DFT results

NbWO4 (No. 31); DFT-PBE; heat of formation -2.19 eV per atom
ReO3-type tungstic oxide; DFT-PBE; shear sound speed (polycrystalline) 4.293 km s⁻¹; θ_D^el 588.9 K [experiment: WO3 (phase not stated): Debye temperature 380 K (1 to 55 K, calorimetric, heat capacity)]
Ba2Pt5Pd5 (No. 65), -1.5% biaxial strain in the (001) plane; DFT-PBEsol; atomic volume 18.3 Å³/atom
Al4TeSeS2 (P3m1); GW (G0W0 from PBE); computed direct band gap 2.271 eV
cubic barium tin oxide; DFT-PBEsol (remark: without LO-TO splitting); top zone-centre optical mode 609 cm^-1 [experiment: highest zone-centre phonon 723 cm⁻¹ (cubic perovskite, single crystal, LO3 mode, flux-grown, far-IR spectroscopy)]
Pb2Ge2SSe7 (No. 8), on the lattice of Sn2Ge2SSe7; rev-vdW-DF2; mean NN distance 2.609 Å; average distance from the Pb site to its 6 nearest neighbors 2.811 Å
Ge2PBr, 2D form, -1.2% biaxial strain in its plane; PET-OMAD-S (machine-learned potential); energy difference ΔE with respect to the unstrained lattice 1.839 meV atom⁻¹; avg. in-plane σ_2D (tension > 0) -1.206 N/m
SrPbTi2O6 (P4/mmm), -3% biaxial strain in the (001) plane; r2SCAN+rVV10 (remark: doubtful); electron effective mass m* 0.65 m0
TaNb5Bi6 (No. 8); DFT (LDA); heat of formation 0.26 eV per atom
kesterite Cu2ZnSnSe4 (I-4); PET-OMAD-S+D3(BJ) (machine-learned potential); atomic volume 21.9 Å³/atom [experiment: Cu2ZnSnSe4 (I-42m): volume 22.93 Å³/atom (diffraction)]
ZrWO4 (No. 123); vdW-DF-cx; atomic volume 10.4 Å³/atom
ordered Hf0.25Ti0.75O2 (No. 8), +1.2% biaxial strain in the (001) plane; DFT-PBEsol; first-shell O bond distance (max.) 2.353 Å; strain perpendicular to the (001) plane -1.146 %
VSnS4 (No. 10); rVV10 (remark: not the ground state); magnetic moment per atom 0.00 μB/atom
TaNbSe2S2I4, sheet; DFT-PBE (remark: doubtful); electron effective mass m* 1.00 m0
In2NAs (No. 160), -3% biaxial strain in the (0001) plane, other dimensions held; DFT (r2SCAN); lowest optical-branch frequency at the BZ center (negative for an imaginary mode) 47.97 cm^-1
TiTaN2 (No. 141); PET-OMAD-S (machine-learned potential); atomic volume 9.9 Å³/atom
Li2PtGa (F-43m); r2SCAN+rVV10; DOS within ~0.2 eV of E_F 0.320 states/eV per atom; average v_F 9.113 10⁵ m/s
RuPd2Ni3Si3 (No. 38); DFT-PBEsol; DOS within ~0.2 eV of E_F 0.459 states/eV per atom
SiSeH2 (P4/mmm), on the lattice of SiTeH2; PET-OMAD-S (machine-learned potential); lowest optical-branch frequency at the BZ center (negative for an imaginary mode) -278.9 cm^-1
Ti2CrPt (No. 225), on the lattice of Ti2MoPt; DFT (r2SCAN); average v_F 2.812 10⁵ m/s; largest single-site spin moment (m_max) 0.000 μB
Ba2AlTaO6 (P4/mmm), +1% biaxial strain in the (001) plane; DFT-PBEsol; a-axis length 4.042 Å; c-axis lattice parameter 7.945 Å; mass density 7.403 g cm⁻³; mean NN distance 2.140 Å; minimum first-shell distance around Al 2.006 Å; first-shell Al bond distance (max.) 2.021 Å
ScGe2SbTe5 (No. 156), +2.4% biaxial strain in the (0001) plane; rev-vdW-DF2; electron effective mass m* 0.48 m0
Co3NiSi8 (C2/m), +2.4% biaxial strain in the (100) plane, other dimensions held; PET-OMat-S (machine-learned potential); energy difference ΔE with respect to the unstrained lattice 13.81 meV atom⁻¹; average in-plane normal stress (+ tensile, − compressive) 7.067 GPa
GaH2F (No. 123); WC; DOS within ~0.2 eV of E_F 0.064 states/eV per atom
In2AlSb3 (No. 21); PET-OMat-S (machine-learned potential); atomic volume 34.3 Å³/atom
ordered CrSe0.25Te0.75 (No. 99); rev-vdW-DF2 (remark: not the ground state); magnetic moment per atom 0.16 μB/atom
thallium lead triiodide (TlPbI3) (No. 221); PBE0; computed E_g 2.63 eV [experiment: TlPbI3 (perovskite-like): band gap 2.3 eV]
Na6SbAsO8 (No. 195); hybrid DFT (HSE06); computed E_g 4.44 eV
Sn3CdMgSe5 (No. 8); DFT-PBE; mass density 5.697 g cm⁻³; mean NN distance 2.861 Å; a-axis length 13.84 Å; lattice parameter b 4.169 Å; c-axis lattice parameter 10.23 Å; interaxial angle β in the conventional cell 118.7 degrees
AlC (P63/mmc); DFT (r2SCAN) (remark: without LO-TO splitting); top zone-centre optical mode 668 cm^-1
MgCd3SSe3 (No. 160), +5.4% shear strain between [1-100] and [11-20]; optB88-vdW; computed direct band gap 0.740 eV
WMo (Cmmm), +1.6% biaxial strain in the (100) plane; DFT-PBEsol; a-axis length 3.108 Å; lattice parameter b 4.518 Å; c-axis lattice parameter 4.514 Å; mass density 14.66 g cm⁻³; mean NN distance 2.740 Å; minimum first-shell distance around Mo 2.740 Å